When the (100) surface plane of Al1 Ca1 Pt2 Si1 (#129) (slab thickness = 12.4 Å) is calculated with HSE06 hybrid DFT, the density of states within about 0.2 eV of the Fermi energy is 0.397 states/eV per atom.
When a neutral V_{As} center (site 1 of 2) in As2 Cd1 (#33) (Cd-rich case, periodic cell with 24 atoms) is calculated with r2SCAN meta-GGA, the formation enthalpy is 1.67 eV.
When the (100) surface plane of Au1 Ge1 La1 Zn2 (#107) (slab thickness = 4.2 Å) is calculated with PET-OMat-S (machine-learned potential), the surface energy σ is 0.99 J m-2.
We ran DFT-LDA on CoSe (R-3m) and found that its average volume per atom is 17.3 A^3/atom. Measurements on CoSe (P63/mmc) find a volume of 15.12 Å³/atom (diffraction).
When Cl6 Hg1 K2 Mn1 (#2) is calculated with HISS (remark: not the ground state; doubtful), the hole effective mass (harmonic mean over directions) is 0.975 m_0.
We ran HSEsol on an atomically thin sheet of Cr1 I1 Se1 (#59) (2L) and found that its computed VBM–CBM gap is 0.92 eV.
When Al1 Pt1 Sr2 (#160) is calculated with MACE-MPA-0 (machine-learned potential), the B_0 is 24 GPa.
When a neutral Ti_{Ni} center (next to 12 Ni) in Ni7 Ti1 (#225) (32-atom host supercell) is calculated with DFT (PBEsol), the density of states within about 0.4 eV of the Fermi energy is 1.239 states/eV per atom, the near-E_F spin polarization is -18.37 %, the total magnetic moment per cell is 4.517 μ_B and the largest local magnetic moment (spin contribution) is 0.402 μ_B.
We ran r2SCAN meta-GGA on an O_{N} center in Ca2 N2 Ni1 (#139) (substitution level 1/12) and found that its total magnetic moment per cell is 1 μ_B and its largest local magnetic moment (spin contribution) is 1.124 μ_B.
We ran r2SCAN+SOC on the (0001) surface plane of In4 Rh3 (#166) (slab thickness = 21.7 Å) and found that its density of states within about 0.2 eV of the Fermi energy is 0.464 states/eV per atom.
We ran optPBE-vdW on Co1 Ga1 Os3 (#8) and found that its formation energy from the elements is 0.16 eV/atom.
We ran r2SCAN meta-GGA on Cu substituting for Au (next to 6 Al) in Sr2Au5Al5 (Pmmm) (1 in 10) and found that its energy of substitution is 0.76 eV.
When Sn substituting for Si (next to 1 C) in GeSi6C (Amm2) (1 in 24) is calculated with r2SCAN meta-GGA, the energy of substitution is 0.82 eV.
We ran r2SCAN meta-GGA on the (10-11) surface plane of Hf1 Mg1 O3 (#148) (slab thickness = 17.5 Å) and found that its computed minimum direct band gap is 4.543 eV.
We ran DFT-LDA on Fe substituting for Cd in CdP2 (Pna21) (1 in 8) (remark: doubtful: it includes the strain energy of another functional's geometry) and found that its energy of substitution is 1.62 eV.
When Cl2 Rb1 (#139) is calculated with PBEsol+D3(BJ), the computed VBM–CBM gap is 2.94 eV.
When Cd3 S4 Se2 Zn3 (#8) is calculated with Stillinger-Weber (force field), the average volume per atom is 23.2 A^3/atom.
When Cu2 V1 (#139) is calculated with PET-OMat-S (machine-learned potential), the C44 is 97.13 GPa, the VRH Poisson's ratio is 0.360, the v_L (polycrystal) is 5.228 km s⁻¹, the shear sound speed (polycrystalline) is 2.447 km s⁻¹ and the elastic Debye temperature θ_D is 355.1 K.
We ran HSE06 hybrid DFT on a neutral In-on-Al antisite (site 4 of 5) in InAl5P2As4 (P1) (24-atom cell, from the pure elements) (remark: doubtful: it includes the strain energy of another functional's geometry) and found that its formation enthalpy is 0.67 eV.
When Hf4FeZn (P4/mmm) is calculated with DFT (PBEsol), the density of states within about 0.4 eV of the Fermi energy is 0.798 states/eV per atom, the G_H is 59.72 GPa, the modulus of elasticity (Hill average) is 155.7 GPa, the C11 is 236.4 GPa, the C12 is 71.39 GPa and the C13 is 103.0 GPa.
We ran HSE06 hybrid DFT on a neutral N vacancy (site 1 of 8) in YSc6InN8 (R3m) (48-atom cell, from the pure elements) (remark: doubtful: it includes the strain energy of another functional's geometry) and found that its formation enthalpy is 3.73 eV.
When Co1 Fe4 Ge1 Mn6 (#38) is calculated with r2SCAN meta-GGA (remark: doubtful: it includes the strain energy of another functional's geometry), the ΔE_mix vs. Cmmm Mn6Co5Ge and Cmmm Mn6Fe5Ge is 5.893 meV atom⁻¹.
We ran Stillinger-Weber (force field) on Hg1 S2 Se1 Zn2 (#160) and found that its average volume per atom is 22.3 A^3/atom.
We ran vdW-DF2 on a (101) film of NbIr (about 9 Å thick, with V for the outermost Nb) and found that its density of states within about 0.2 eV of the Fermi energy is 0.968 states/eV per atom, its near-E_F spin polarization is 13.13 % and its largest local magnetic moment (spin contribution) is 1.474 μ_B.